Simulation summary

Crystal  Symmetry  System  measured  Functional  Remark  Result
SnHg2ZnS4  I-42m  -  -  WC  doubtful: it includes the strain energy of another functional's geometry  formation energy per atom -0.32 eV/atom
orthorhombic ScInZr2O4  Cmmm  -  -  DFT-HSE06  -  formation energy per atom -2.25 eV/atom
cubic Ca3Mg  Pm-3m  -  -  WC  -  mean density of states in a window of roughly ±0.2 eV centred on EF 1.224 states/eV per atom; average vF 3.144 10⁵ m/s
monoclinic InCl2Br  Cm  -  -  vdW-DF-cx  -  formation energy per atom -1.29 eV/atom
CdGeN2  R-3m  -  -  DFT-r2SCAN  -  volume per atom 16.4 Å³ per atom
HfNiCuSi2  I-4m2  -  -  LAK  -  mean density of states in a window of roughly ±0.2 eV centred on EF 0.240 states/eV per atom
monoclinic Ti3Ge5As  C2  -  -  DFT-HSE06  -  formation energy per atom -0.47 eV/atom
orthorhombic Li2SiSe3  Imm2  -  -  r2SCAN-L  -  hole effective mass (harmonic mean over directions) 0.938 m₀
rhombohedral AuInS2  R-3m  -  -  DFT (LDA)  -  bulk modulus B0 73 GPa
rhombohedral Sn3NO4F3  R3  -  -  DFT-PBEsol  -  volume per atom 17.3 Å³ per atom
MgCdO2  R-3m  -  -  DFT-r2SCAN  -  lowest zone-center optical phonon frequency (negative if imaginary) 161.5 cm⁻¹; mean high-frequency relative permittivity 4.181; mean κ_lat (T = 300 K) 8.864 W/m-K; lattice contribution to the thermal conductivity normal to the c axis at 300 K 9.164 W/m-K; c-axis component of the lattice thermal conductivity tensor at 300 K 8.265 W/m-K; orientation-averaged phonon thermal conductivity at 300 K for isotopically pure material 9.119 W/m-K
tetragonal CaGe2Al2  P4/nmm  -  -  DFT-HSE06  -  formation energy per atom -0.24 eV/atom
cubic CdHe2TiF6  Fm-3m  -  -  r2SCAN+D3(BJ)  -  calculated minimum direct band gap 5.367 eV
Al5As4Sb  I-4m2  -0.5% uniaxial strain along [001]  -  DFT-r2SCAN  -  lowest zone-center optical phonon frequency (negative if imaginary) 64.72 cm⁻¹; mean κ_lat (T = 300 K) 47.94 W/m-K; lattice contribution to the thermal conductivity normal to the c axis at 300 K 57.18 W/m-K; orientation-averaged phonon thermal conductivity at 300 K for isotopically pure material 48.46 W/m-K
trigonal Hf3V3C2N4  P3m1  -  -  N12  -  volume per atom 10.0 Å³ per atom
cubic Cs2LiAlCl6  Fm-3m  +2.25% (111) biaxial strain  -  DFT-HSE06  -  calculated minimum direct band gap 5.249 eV; strain energy 3.911 meV per atom; avg. in-plane stress (+ = tension) 1.007 GPa
monoclinic SrCu2Ga  C2/m  -  SrCu2Ga (R-3m): volume 20.96 Å³/atom (diffraction)  DFT-HSE06  -  volume per atom 21.4 Å³ per atom
moganite (SiO2)  -  +1.5% (100) biaxial strain  unstrained SiO2 (P42/mnm): optical gap 8.75 eV (single crystal, 290 K, optical absorption threshold)  DFT-HSE06  -  calculated minimum direct band gap 7.775 eV; strain energy 0.818 meV per atom; avg. in-plane stress (+ = tension) 0.697 GPa
trigonal ordered In0.25Al0.75Sb  P3m1  -  -  DFT-HSE06  -  calculated minimum direct band gap 1.207 eV
trigonal ZrSn2S2Se4  P3m1  -  -  r2SCAN+rVV10  -  lowest zone-center optical phonon frequency (negative if imaginary) 19.59 cm⁻¹
NbPd2  Immm  -  -  rVV10  -  calculated electronic band gap 0.00 eV
rhombohedral Al7P4As3  R3m  -  -  DFT-PBEsol  -  c13 42.83 GPa; c33 155.0 GPa; c44 37.82 GPa; Poisson's ratio from the Hill-averaged bulk and shear moduli 0.273; HV (empirical estimate) 6.494 GPa; polycrystalline longitudinal elastic wave velocity vl 6.804 km s⁻¹
orthorhombic Nb2C  Pnnm  -  -  MACE-MPA-0 (machine-learned potential)  -  volume per atom 14.0 Å³ per atom
K2NaLiS2  P-4m2  -  -  PET-MAD-S 1.6 (machine-learned potential)  -  G_Hill 14.49 GPa; Young's modulus E in the Hill approximation 37.05 GPa; c11 52.39 GPa; c12 11.05 GPa; c13 21.25 GPa; c33 39.43 GPa
rhombohedral GdScO2  R-3m  at the lattice parameters of LuScO2  -  SevenNet-l3i5 (machine-learned potential)  -  lowest zone-center optical phonon frequency (negative if imaginary) 84.71 cm⁻¹
tetragonal Mg4PdAg  P4/mmm  -  -  DFT-PBEsol  -  formation energy per atom -0.33 eV/atom
tetragonal CdCu4  I4/m  -  -  AM05  -  mean density of states in a window of roughly ±0.2 eV centred on EF 0.286 states/eV per atom
tetragonal B4AsBi3  I-42m  -  -  DFT-PBEsol  -  volume per atom 18.3 Å³ per atom
Au5Sn  C2  -  -  DFT (LDA)  -  mean density of states in a window of roughly ±0.2 eV centred on EF 0.292 states/eV per atom
hexagonal CaMgGe  P6_3/mmc  -  -  DFT (LDA)  -  volume per atom 22.3 Å³ per atom
rhombohedral NiGaSb  R-3m  -  -  PBEsol+DMFT  -  largest paramagnetic-state d-shell local moment at long times 0.044 Bohr magnetons; largest equal-time local magnetic moment of any d shell 0.963 Bohr magnetons; effective mass enhancement 1.117
monoclinic ordered Cs0.5Rb0.5KAuSb  Pm  -1.5% (001) biaxial strain  -  DFT-r2SCAN  doubtful  εs 11.9